Simulation summary

At the HSE06+D3 level, Hg3Ga3Te2SeI3 (P31m, No. 157) shows a volume of 33 Å³ per atom. According to optB88-vdW, Cs2GeS3 (C2/m, No. 12) has a volume of 34 Å³ per atom. According to r2SCAN+rVV10, Cu2Si (P-62m, No. 189) has a volume of 12 Å³ per atom. Experiment gives unstrained HfN (Fm-3m) a volume of 11.53 Å³/atom (diffraction). According to DFT (PBEsol), B1 HfN (ε_[111] = -0.8%, uniaxial) has a volume of 11 Å³ per atom. According to hybrid DFT (HSE06), AlGaAsSb (Cc, No. 9) has a volume of 26 Å³ per atom. At the DFT (r2SCAN) level, Fr5CuO2Se (P4/mmm) shows a volume of 39 Å³ per atom. At the hybrid DFT (HSE06) level, Ga2BAlN3As (Pm, No. 6) shows a volume of 12 Å³ per atom. At the MACE-MPA-0 (machine-learned potential) level, TiNi2Si2 (I4/mmm, No. 139) shows a volume of 13 Å³ per atom. According to SCAN, As2O2Se (I4/mmm) has a volume of 14 Å³ per atom. At the hybrid DFT (HSE06) level, Sn7Ge6PbSi2 (Pm, No. 6) shows a volume of 29 Å³ per atom. According to PET-OMat-S (machine-learned potential), B2AsP (P3m1, No. 156) (superlattice with 3/3 periodicity) has a volume of 13 Å³ per atom. According to DFT (PBEsol), Mo3WO12 (Pm, No. 6) has a volume of 14 Å³ per atom. According to hybrid DFT (HSE06), Ru4NiPdAl4 (Amm2) has a volume of 13 Å³ per atom. At the DFT (LDA) level, BaMgSbF (P4/nmm, No. 129) shows a volume of 24 Å³ per atom. At the DFT (LDA) level, MgZn3Se4 (P-43m) shows a volume of 23 Å³ per atom. According to rSCAN, half-Heusler HfPtGe (ε_[001] = +1.2%, uniaxial) has a volume of 19 Å³ per atom.